First-principles data

With PBEsol, we obtain for CsZn4BiAs2 (space group P4/mmm) (external pressure of 0.5 GPa) (remark: without LO-TO splitting) a maximum zone-center phonon frequency (no LO-TO splitting) of 210 cm⁻¹.

Calculations on HgSnSe2 (space group P4/mmm) with SCAN yield a formation energy from the elements of -0.2 eV/atom.

With MS-B86bl, we obtain for Sr2CuO3 (space group Immm) a cell volume per atom of 15 A^3/atom. Experiment gives Sr2CuO3 (Immm) a volume of 14.54 Å³/atom (diffraction).

Calculations on GeSi2C3 (space group Cm) (-1% isotropic strain within the (001) plane) with HSE03 yield a computed bandgap energy of 0.7 eV.

Calculations on Li4Cl3Br (space group Pm-3m) (-1.2% isotropic strain within the (001) plane) with TASK yield a computed minimum direct band gap of 9.093 eV.

Calculations on Pb2CdSnSe4 (space group P2/m) with r2SCAN yield a formation energy from the elements of -0.6 eV/atom.

With PBEsol+DMFT, we obtain for Hf2Ru (space group P4/mmm) a largest long-lived d-shell local moment in the paramagnetic state of 0.038 Bohr magnetons, a largest instantaneous d-electron local moment of 1.456 Bohr magnetons and an effective mass enhancement of 1.025.

With r2SCAN+D3(BJ), we obtain for AgHSe (space group Aem2) (+3% isotropic strain within the (100) plane) a unit cell dimension a of 6.571 angstrom, a cell parameter along the b axis of 6.129 angstrom, a unit cell dimension c of 6.138 angstrom, a density of 5.048 g/cm^3, a nearest-neighbor distance averaged over all atoms of 1.815 angstrom and a shortest H–X distance (X in the first shell) of 1.471 angstrom.

Calculations on MnBiSbO6 (space group P312) with HSE06 yield a formation energy from the elements of -1.2 eV/atom.

Calculations on Sr2PtAuZn2Si4 (space group C222) with r2SCAN yield a formation energy from the elements of -0.6 eV/atom.

With HISS, we obtain for MgHg4S4Se (space group R3m) (+1.6% biaxial strain in the (0001) plane) a computed minimum direct band gap of 1.159 eV, an energy relative to the unstrained structure of 4.342 meV atom⁻¹ and an average in-plane stress (σxx + σyy)/2 (tensile > 0) of 1.699 GPa.

With PBEsol, we obtain for Sr6SeSTe4 (space group C2/m) a static dielectric constant of 12.

With LDA, we obtain for ZrNb (space group Pm-3m) a cell volume per atom of 19 A^3/atom.

Calculations on NiPt2Zn (space group P4/mmm) (lattice parameters set to NiCu2Zn values) with WC yield a total magnetic moment per atom of 0.0 μ_B/atom.

With HSE12, we obtain for AgCd2BO4 (space group I-42m) (lattice parameters set to AgZn2BO4 values) a computed bandgap energy of 2.3 eV.

With PBEsol, we obtain for BaSr3Ag4P2As2 (space group Cm) an aggregate shear-wave velocity VS of 2.435 km/s and a ΘD (elastic) of 279.0 K.